When rhombohedral ReLi2O3 in R-3c is calculated with r²SCAN, the largest spin moment within a sphere is 1.27 μB, the mean spin splitting in the top 1 eV of filled states is 0.039 eV, the mean spin splitting in the bottom 1 eV of empty states is 0.047 eV and the best other order less best altermagnet is 83 meV per magnetic atom. We ran r²SCAN on trigonal Ru4Sr5O15 in P-3c1 and found that its largest spin moment within a sphere is 1.36 μB and its best other order less best altermagnet is -13 meV per magnetic atom. We ran r2SCAN+U on monoclinic MgCrO5P in C2/c and found that its largest spin moment within a sphere is 2.29 μB and its best other order less best altermagnet is -1.3 meV per magnetic atom. When monoclinic Sn2Pd2Ce in P2_1/m is calculated with r²SCAN, the largest spin moment within a sphere is 1.04 μB. When orthorhombic MnCaB4 in Cmmm is calculated with r²SCAN, the largest spin moment within a sphere is 2.07 μB. When Ti2Fe2Ni2GaAl in P-4m2 is calculated with r²SCAN, the largest spin moment within a sphere is 1.61 μB, the mean spin splitting in the top 1 eV of filled states is 0.029 eV, the mean spin splitting in the bottom 1 eV of empty states is 0.020 eV and the best other order less best altermagnet is 0.1 meV per magnetic atom. We ran r2SCAN+U on orthorhombic NpSc2MnO8 in Cmmm and found that its largest spin moment within a sphere is 2.61 μB. We ran r²SCAN on tetragonal PuCa3S4 in P4/mmm and found that its largest spin moment within a sphere is 5.11 μB. We ran r²SCAN on cubic RhZnBa2O6 in Fm-3m and found that its largest spin moment within a sphere is 1.21 μB. When orthorhombic Pu2ULaO8 in Pmmm is calculated with r2SCAN+U, the largest spin moment within a sphere is 3.61 μB. We ran r2SCAN+U on rhombohedral PuCd2AgO6 in R3 and found that its largest spin moment within a sphere is 1.49 μB. We ran r²SCAN on V12MnSn3 in Pmmm and found that its largest spin moment within a sphere is 2.53 μB. When tetragonal Pd9CoMg2 in P4/mmm is calculated with r²SCAN, the largest spin moment within a sphere is 2.38 μB. When monoclinic Nb2AgO6 in P2_1/c is calculated with r²SCAN, the largest spin moment within a sphere is 0.41 μB and the best other order less best altermagnet is -32 meV per magnetic atom. When C5H5Cl2CuNO in P21/c is calculated with r2SCAN+rVV10, the largest spin moment within a sphere is 0.57 μB and the best other order less best altermagnet is -38 meV per magnetic atom. When monoclinic FeNbHfSi2 in C2/m is calculated with r²SCAN, the largest spin moment within a sphere is 1.23 μB. We ran r²SCAN on V4MnFe in C2/m and found that its largest spin moment within a sphere is 2.15 μB. We ran r2SCAN+U+rVV10 on NaTl2TiCl6 in P-1 and found that its largest spin moment within a sphere is 0.83 μB. We ran r²SCAN on hexagonal Sn4Mn6ZrGe2 in P6/mmm and found that its largest spin moment within a sphere is 3.32 μB. When tetragonal Mn5Si3 in I4/mcm is calculated with r²SCAN, the largest spin moment within a sphere is 3.12 μB and the best other order less best altermagnet is -65 meV per magnetic atom. In experiments on Mn5Si3 (P63/mcm), the ordered moment is 2.3 μB (for Mn, the largest of the sites' moments). When CrTa2O6 in P21/c is calculated with r2SCAN+U, the largest spin moment within a sphere is 3.07 μB, the mean spin splitting in the top 1 eV of filled states is 0.025 eV, the mean spin splitting in the bottom 1 eV of empty states is 0.052 eV and the best other order less best altermagnet is 1.4 meV per magnetic atom. We ran r²SCAN on tetragonal Rh3MnSr2Sb4 in P-4m2 and found that its largest spin moment within a sphere is 4.02 μB. We ran r²SCAN on Ti5ZnBi2 in I4/mcm and found that its largest spin moment within a sphere is 0.55 μB. We ran r2SCAN+U on orthorhombic Mn2PO4Cl in Pna2_1 and found that its largest spin moment within a sphere is 4.21 μB, its mean spin splitting in the top 1 eV of filled states is 0.020 eV, its mean spin splitting in the bottom 1 eV of empty states is 0.007 eV and its best other order less best altermagnet is 0.4 meV per magnetic atom.